Computed values

DFT-r2SCAN predicts that t-ZrO2 has an average volume per atom of 11 Å³ per atom. When it is measured, the volume is 11.16 Å³/atom (diffraction).
SevenNet-0 (machine-learned potential) predicts that IrPtGeSi in Pmn21 has a formation energy of -0.6 eV per atom.
rigid-ion Morse (force field) gives ordered Sn0.5Si0.5O2 in Pmma (at 3 GPa) an average volume per atom of 22 Å³ per atom.
DFT-PBE gives NaBiSn2O6 in C2/m a formation energy of -1.4 eV per atom.